Simulation summary

Within rVV10, Sn3Te5Se [R3] is found to have an atomic volume of 31.7 Å3/atom.
Within r²SCAN+D4, Rb2Ra2S3 [C2/m] is found to have an atomic volume of 43.1 Å3/atom.
Rb4HCl2Br [P2/m] was studied in r²SCAN+D4, where its atomic volume equals 35.9 Å3/atom.
antiperovskite MgCo3C was studied in DFT-HSE06 (remark: doubtful: the cells may be in different spin or electronic states, so their differences needn't come from the stated change), where its atomic volume equals 11.6 Å3/atom.
Within PET-MAD-S 1.6+D3(BJ) (machine-learned potential), Al2GaP3 [I-4m2] (-1% equibiaxial strain in (001)) is found to have an atomic volume of 19.9 Å3/atom.
Measurements on AlSb (F-43m) find a volume of 28.86 Å³/atom (diffraction). AlSb [P4_2/mnm] was studied in DFT-PBEsol, where its atomic volume equals 30.9 Å3/atom.
Within PET-OMat-S (machine-learned potential), CuRu2W [Fm-3m] is found to have an atomic volume of 14.0 Å3/atom.
Within DFT-r2SCAN, ZrAgRb2OF5 [I4mm] is found to have an atomic volume of 18.0 Å3/atom.
ordered SnS0.25Te0.75 [R-3m] was studied in SCAN, where its atomic volume equals 29.8 Å3/atom.
Within PET-MAD-S 1.6 (machine-learned potential), HfK2H6 [P-62m] (+1.5% equibiaxial strain in (0001)) is found to have an atomic volume of 12.7 Å3/atom.
ordered Hg0.375Zn0.625S [P3m1] was studied in DFT-PBEsol, where its atomic volume equals 21.4 Å3/atom.
CsNCO [R3m] was studied in DFT-PBEsol, where its atomic volume equals 26.4 Å3/atom.
Within rev-vdW-DF2, AuScMg2 [F-43m] is found to have an atomic volume of 19.3 Å3/atom.
Within DFT-PBEsol, Co6MoTi [P4/mmm] is found to have an atomic volume of 11.0 Å3/atom.
Within OFR2, InAlLa6C2 [Fm-3m] is found to have an atomic volume of 27.8 Å3/atom.
Ir2MoTiY [I-4m2] was studied in MS-B86bl, where its atomic volume equals 19.1 Å3/atom.